DFT results

Crystal  Space group  System  Method  Lattice thermal conductivity along c at 300 K by the Boltzmann equation in PBEsol [W/(m K)]  experiment
ordered K$_{0.75}$Li$_{0.25}$Si  #62  temperature: 300  PBEsol  0.54  -
SrOs$_3$PtSb$_{12}$  #148  temperature: 300  PBEsol  5.01  -
rhombohedral perovskite lanthanum aluminium oxide  -  temperature: 300  PBEsol  8.94  thermal conductivity = 11.5 W/(m K) (295 K, dc heated bar)
zinc-blende gallium mononitride  #216  temperature: 300  PBEsol  215.61  GaN (P63mc): thermal conductivity = 2 W/(cm K) (single crystal, 1e+18 carriers per cm³, along c, 298 K, n-type, laser flash)
rock-salt magnesium monoxide  -  temperature: 300  PBEsol  53.65  thermal conductivity = 36 W/(m K) (cubic)